| crystal | symmetry | case | functional | remark | result | measured |
|---|---|---|---|---|---|---|
| Sr₂LiSi | Amm2 | cell parameters taken from Sr₂CuSi | r²SCAN | - | density of states within about 0.2 eV of the Fermi level 0.681 states/eV per atom; mean Fermi velocity 2.693 10⁵ m/s; Drude plasma energy (mean over directions) 2.450 eV; resistivity times mean free path, ρλ (mean over directions) 25.24 10⁻¹⁶ Ω m² | - |
| Bi₂OS₂ | Ibam | strained +1.5% in shear between [100] and [001] | r2SCAN+D3(BJ) | - | lowest optical phonon at the zone centre (negative if imaginary) -60.85 cm⁻¹; mean electronic relative permittivity 11.72; long-wavelength refractive index (mean over directions) 3.423 | - |
| Ga₂S₂Te | Cc | - | r2SCAN+SOC | - | formation energy -0.66 eV per atom | - |
| YHTeSe | Pm | - | GLLB-SC | - | calculated band gap 2.10 eV | - |
| Cd₂HgZnSe₃S | Pmm2 | ε_biax = -2.4% in the (001) plane | HSE | - | longest distance from Hg to its first shell of neighbours 2.655 Å; strain normal to the (001) plane 3.131 % | - |
| BaB₂GeO₆ | R3̄ | [0001] axis strained uniaxially by +0.75% | TM | - | volume 11.8 Å³ per atom | - |
| GaAl2BSb4 | Pmm2 | - | GGA-PBEsol | without LO-TO splitting | highest zone-center phonon frequency 507 cm⁻¹ | - |
| Au₂ZnSiS₂Te₂ | C2 | - | GGA-PBEsol | - | volume 25.6 Å³ per atom | - |
| CaAuAgSiGe | C222₁ | - | DFT-LDA | - | density of states within about 0.4 eV of the Fermi level 0.294 states/eV per atom | - |
| Hf₂TiPt₉ | P3̄m1 | ε_biax = -1.5% in the (0001) plane | r²SCAN | - | volume 15.5 Å³ per atom | - |
| TiNbW₂N₄ | Amm2 | - | r2SCAN+SOC | - | volume 10.1 Å³ per atom | - |
| ZrPtGa | P6₃/mmc | - | GGA-PBEsol | without LO-TO splitting | highest zone-center phonon frequency 258 cm⁻¹ | - |
| Cd₇STe₆ | R3̄m | - | GGA-PBEsol | - | elastic constant C44 30.04 GPa; Poisson's ratio (Hill average) 0.327; longitudinal speed of sound in a polycrystal 3.523 km/s; transverse speed of sound in a polycrystal 1.787 km/s; elastic Debye temperature 201.6 K | - |
| 1T-palladium diselenide | P3̄m1 | [0001] axis strained uniaxially by +2% | r²SCAN | - | volume 20.8 Å³ per atom | unstrained PdSe2 (Pbca): volume = 21.20 Å³/atom (diffraction) |
| V₃PtN | Pm3̄m | - | r²SCAN | - | lowest optical phonon at the zone centre (negative if imaginary) 149.5 cm⁻¹ | - |
| NbNi₅ | Cmmm | - | GGA-PBEsol | - | formation energy -0.21 eV per atom | - |
| CaCuAl | P4/nmm | - | PET-MAD-S 1.6 (machine-learned potential) | - | formation energy -0.29 eV per atom | - |
| AlB2-type zirconium boride | P6/mmm | strained +3% in shear between [0001] and [11̄00] | HSE | without LO-TO splitting | highest zone-center phonon frequency 802 cm⁻¹ | - |
| rhombohedral perovskite potassium metaniobate | - | - | r²SCAN | - | lattice constant a 5.680 Å; lattice constant c 6.984 Å; density 4.596 g/cm³; mean distance to the nearest neighbour 2.065 Å | KNbO3 (distorted perovskite, Amm2): density = 4.62 g/cm³ |
| MgSc₂SiO₆ | R3 | - | GGA-PBEsol | - | volume 9.9 Å³ per atom | - |
| 2H-tungsten(IV) sulfide | P6₃/mmc | - | GW (G0W0 from PBEsol) | - | calculated smallest direct gap 2.282 eV | smallest direct gap = 2.0 eV (300 K, A exciton transition energy, exciton binding not added) |
| Rb₂TlPO₄ | I4̄2m | - | HLE16 | doubtful | hole mass (harmonic mean over directions) 5.289 m_e | - |
| YNb₃Al₈ | R3m | - | r²SCAN | - | resistivity from phonons at 300 K (in the basal plane) 56.51 μΩ cm; resistivity from phonons at 300 K (along c) 75.53 μΩ cm; electron-phonon coupling constant λ 0.492; electrons' mean free path at 300 K 4.430 nm | - |
| RuSn | Pm-3m | - | r²SCAN | - | shear modulus (Hill average) 65.79 GPa; Young's modulus (Hill average) 177.0 GPa; elastic constant C11 330.9 GPa; elastic constant C12 120.8 GPa; elastic constant C44 47.66 GPa; highest zone-centre vibration of the computed cell 222.7 cm⁻¹ | - |